{"compound": "Ag2CdPbO4", "space_group": "P2/m", "method": "DFT (PBEsol)", "remark": "doubtful: it relaxed to a cell whose proportions differ from the given one's by over 8%", "energy of formation [eV per atom]": -0.61}
{"compound": "monoclinic CaFeOTe", "space_group": "P21/m, monoclinic", "system": "biaxially strained by +1% in the (001) plane", "method": "r2SCAN meta-GGA", "lattice constant a [Å]": 4.131, "lattice constant b [Å]": 6.129, "lattice constant c [Å]": 6.904, "density [g/cm³]": 4.769, "mean distance to the nearest neighbour [Å]": 2.309, "shortest distance from Ca to its first shell of neighbours [Å]": 2.337}
{"compound": "Au7Al3", "space_group": "C2/m", "method": "r2SCAN meta-GGA", "mean distance from the Au site to its first shell of neighbours [Å]": 2.993}
{"compound": "trigonal Ho2CN2O2", "space_group": "P-3m1, trigonal", "method": "HSE06 hybrid DFT", "calculated band gap [eV]": 5.08}
{"compound": "tetragonal Sr5Ag", "space_group": "P4/mmm, tetragonal", "method": "r2SCAN meta-GGA", "volume [Å³ per atom]": 46.5}
{"compound": "monoclinic Sr2Au2TiSe5", "space_group": "C2/m, monoclinic", "method": "optPBE-vdW", "remark": "doubtful: it includes the strain energy of another functional's geometry", "energy of formation [eV per atom]": -1.10}
{"compound": "orthorhombic Na2MgIBr3", "space_group": "Immm, orthorhombic", "system": "at 1.5 GPa", "method": "SCAN0", "calculated band gap [eV]": 5.31}
{"compound": "PbMgS2", "space_group": "Pmmn", "system": "on the lattice of BaMgS2", "method": "HSEsol", "calculated smallest direct gap [eV]": 2.491}
{"compound": "tetragonal IrPtAg2Al4", "space_group": "P4mm, tetragonal", "system": "-1.5% uniaxial deformation along [100]", "method": "MACE-MPA-0 (machine-learned potential)", "energy relative to the unstrained cell [meV/atom]": 1.177, "uniaxial stress, positive in tension [GPa]": -1.752}
{"compound": "ThFe2Si2", "space_group": "I4/mmm", "system": "-3.6% uniaxial strain along [100]", "method": "r2SCAN meta-GGA", "volume [Å³ per atom]": 15.3}
{"compound": "trigonal Pt2ZnIn2", "space_group": "P-3m1, trigonal", "system": "at 8 GPa", "method": "HSEsol", "elastic constant C33 [GPa]": 334.7, "elastic constant C44 [GPa]": 74.64, "Poisson's ratio (Hill average)": 0.346, "longitudinal speed of sound in a polycrystal [km/s]": 4.503, "transverse speed of sound in a polycrystal [km/s]": 2.183, "elastic Debye temperature [K]": 282.9}
{"compound": "PdS2", "space_group": "Pnnm", "system": "+3.6% biaxial strain in the (100) plane, other dimensions held", "method": "HSE06 hybrid DFT", "calculated band gap [eV]": 0.00, "expt.": "unstrained PdS2 (Pbca): band gap 0.7 eV"}
{"compound": "fluorite ZrO2", "method": "N12", "energy of formation [eV per atom]": -3.38, "expt.": "ZrO2 (phase not stated): formation enthalpy -1084.4 kJ/mol"}
{"compound": "orthorhombic Cr2P", "space_group": "Pnma, orthorhombic", "method": "PET-OMat-S (machine-learned potential)", "energy of formation [eV per atom]": -0.40}
{"compound": "La4AsP2Se", "space_group": "P2/m", "method": "DFT (PBEsol)", "density of states within about 0.2 eV of the Fermi level [states/eV per atom]": 0.280}
{"compound": "rhombohedral CdAl4Sb4Se", "space_group": "R3m, rhombohedral", "method": "DFT-LDA", "calculated smallest direct gap [eV]": 0.735}
{"compound": "monoclinic SnGePb4", "space_group": "Cm, monoclinic", "method": "DFT (PBEsol)", "volume [Å³ per atom]": 36.7}
{"compound": "beta-Li3N", "space_group": "P63/mmc", "method": "BLYP", "volume [Å³ per atom]": 9.1, "expt.": "Li3N (P6/mmm): volume 11.36 Å³/atom (diffraction)"}
{"compound": "orthorhombic SnPd4In", "space_group": "Cmmm, orthorhombic", "method": "vdW-DF-cx", "remark": "doubtful: it includes the strain energy of another functional's geometry", "energy of formation [eV per atom]": -0.42}
{"compound": "monoclinic Y2FeC2", "space_group": "C2/m, monoclinic", "system": "biaxially strained by +1.5% in the (001) plane", "method": "DFT (PBEsol)", "calculated band gap [eV]": 0.00}
{"compound": "rhombohedral GaAl3N4", "space_group": "R3m, rhombohedral", "method": "PET-OMat-S (machine-learned potential)", "shear modulus (Hill average) [GPa]": 119.4, "Young's modulus (Hill average) [GPa]": 294.8, "elastic constant C11 [GPa]": 377.7, "elastic constant C12 [GPa]": 105.2, "elastic constant C13 [GPa]": 72.60, "elastic constant C33 [GPa]": 410.4}
{"compound": "TiSnZrS3Se3", "space_group": "R3", "method": "HSE06+D3(BJ)", "remark": "doubtful: it includes the strain energy of another functional's geometry", "energy of formation [eV per atom]": -1.13}
{"compound": "hexagonal MoCo7", "space_group": "P-6m2, hexagonal", "method": "DFT (PBEsol)", "density of states within about 0.2 eV of the Fermi level [states/eV per atom]": 0.925, "spin polarisation near the Fermi level [%]": -30.68, "largest spin moment on one atom [μB]": 1.543, "magnetocrystalline anisotropy (positive for an easy axis) [meV/atom]": -0.012, "magnetocrystalline anisotropy per volume (positive for an easy axis) [MJ/m³]": -0.173, "orbital moment of the most magnetic element [μB]": 0.041}
{"compound": "cubic YV4Cu3O12", "space_group": "Im-3, cubic", "method": "DFT (PBEsol)", "calculated band gap [eV]": 0.00}